First-principles data

cubic SrTiO3 (Pm-3m)
functional: rigid-ion Morse (force field)
energy relative to the P4mm structure: 0.000 meV/atom

LiVC2O6 (R-3)
functional: DFT-PBEsol
bulk modulus: 76 GPa

Cd3Zn5S4Se4 (P3m1), at 6 GPa
functional: DFT-HSE06
calculated band gap: 1.92 eV

SrBi2O4 (C2/m), (100) plane strained biaxially by -1%
functional: HSE06+D3
lattice constant a: 19.75 Å
lattice constant b: 4.270 Å
lattice constant c: 6.204 Å
density: 7.271 g/cm³
mean distance to the nearest neighbour: 2.119 Å
shortest distance from Bi to its first shell of neighbours: 2.005 Å
experiment: SrBi2O4 (C2/m): a = 19.301, b = 4.356, c = 6.105 Å (X-ray powder diffraction, on the paper's own axes); unstrained SrBi2O4 (C2/m): density 7.392 g/cm³ (from XRD lattice parameters)

MoSi2-type Ti2Pd (I4/mmm), under uniaxial strain of +1.5% in the [001] direction, other dimensions fixed
functional: DFT-r2SCAN
density of states within about 0.2 eV of the Fermi level: 0.618 states/eV per atom
mean Fermi velocity: 4.354 10⁵ m/s
energy relative to the unstrained cell: 1.611 meV/atom
uniaxial stress, positive in tension: 2.567 GPa

Hf5TaVC3 (P3m1), at 3 GPa
functional: DFT-PBEsol
net moment: 0.09 μB per atom

HfV3 (P4/nmm)
functional: MS1
volume: 15.4 Å³ per atom

RuPtPdCu (F-43m)
functional: MACE-MPA-0 (machine-learned potential)
elastic constant C11: 122.6 GPa
elastic constant C12: 216.8 GPa
elastic constant C44: 78.20 GPa

Pt2Ni3CuAl6 (Amm2)
functional: DFT-PBEsol
density of states within about 0.4 eV of the Fermi level: 0.336 states/eV per atom

FeRh4AuGa2 (P4/mmm), +3% biaxial strain in the (001) plane
functional: DFT (LDA)
density of states within about 0.2 eV of the Fermi level: 0.702 states/eV per atom
spin polarisation near the Fermi level: -16.15 %
largest spin moment on one atom: 3.087 μB
magnetocrystalline anisotropy (positive for an easy axis): 0.044 meV/atom
magnetocrystalline anisotropy per volume (positive for an easy axis): 0.516 MJ/m³
orbital moment of the most magnetic element: 0.067 μB

AgAu5Sn4Sb4 (P-1), at 2 GPa
functional: SOGGA
density of states within about 0.4 eV of the Fermi level: 0.378 states/eV per atom

Al7As4Sb3 (R3)
functional: DFT-r2SCAN
hole mass (harmonic mean over directions): 0.247 m_e
shear modulus (Hill average): 38.91 GPa
Young's modulus (Hill average): 97.53 GPa
elastic constant C11: 124.5 GPa
elastic constant C12: 40.16 GPa